First-principles data

crystal	space group	case	measured	theory	remark	result
Ba2SrTi3O9	Cmm2	(110) surface, ending in half a plane of SrO over TiO2, from the bulk band edges	-	r2SCAN meta-GGA	-	conduction band minimum below the vacuum level 3.31 eV
Ba2GeS4	Pnma	S vacancy, site 4c at 0.19 0.25 0.41, in the growth that favours it most	-	r2SCAN+rVV10 with HSE06 band edges	further charges may be stable; The perfect crystal gains by a distortion that a defect or a carrier set off in another calculation, so it is probably unstable at 0 K, and these numbers are for the undistorted form; From another starting structure this defect rearranged the whole cell, so a lower form exists, its energies are upper limits, and its levels may be wrong	defect formation energy at mid-gap 0.96 eV
BaMg2Bi2	P-3m1	interstitial Bi	-	r2SCAN+rVV10 with HSE06 band edges	further charges may be stable	(3+/2+) level relative to the valence band maximum 0.13 eV; (3+/2+) level's depth below the conduction band minimum 0.99 eV; (2+/1+) level relative to the valence band maximum 0.36 eV; (2+/1+) level's depth below the conduction band minimum 0.76 eV; (1+/0) level relative to the valence band maximum 0.74 eV; (1+/0) level's depth below the conduction band minimum 0.38 eV
α-quartz GeO2	-	Al_Ge–Al_Ge center	-	PBE0	-	(1−/2−) level relative to the valence band maximum 3.48 eV
Cs2NaCrF6	R-3m	(0001) surface, ending in half a plane of Na over Cs, from the bulk band edges	-	r2SCAN+U	-	conduction band minimum below the vacuum level 0.48 eV
monoclinic HfO2	P21/c	Lu_Hf–Ba_Hf center	-	HSE06 hybrid DFT	the host may rearrange around Ba_Hf–Lu_Hf(0); shallow levels aren't counted	max. stable charge state 0 e
MgHgSe2	Cm	Va_Hg, site 2a: 0.75 0 0.24	-	r2SCAN+rVV10 with HSE06 band edges	-	N_unpaired (q = +2) 0.00; N_unpaired (q = -1) 1; N_unpaired (q = -2) 0.00
La2ZnSnO6(11-20) surface	R-3	outermost layer 2 O, subsurface O, from the bulk band edges	-	r2SCAN meta-GGA	-	ionization potential (IP) 6.10 eV
delta-Gd2Si2O7	Pnma	Va_Gd[0], Gd-rich limit	-	r2SCAN meta-GGA	-	formation energy 16.09 eV
β-Ba2TiO4	-	-	volume = 17.61 Å³/atom (diffraction)	r2SCAN meta-GGA	-	cell volume per atom 17.8 Å³ per atom
breyite (CaSiO3)	-	Si_i	-	HSE06 hybrid DFT	-	(4+/2+) level relative to the valence band maximum 2.86 eV; (4+/2+) level's depth below the conduction band minimum 3.74 eV; (2+/0) level relative to the valence band maximum 4.66 eV; (2+/0) level's depth below the conduction band minimum 1.94 eV; (0/1−) level relative to the valence band maximum 4.84 eV; (0/1−) level's depth below the conduction band minimum 1.76 eV
spodumene (LiAlSi2O6)	-	Ni_Li	-	r2SCAN with HSE06 band edges	further charges may be stable	N_unpaired (q = +1) 2; N_unpaired (q = 0) 1; N_unpaired (q = -1) 0.00; N_unpaired (q = -3) 0.00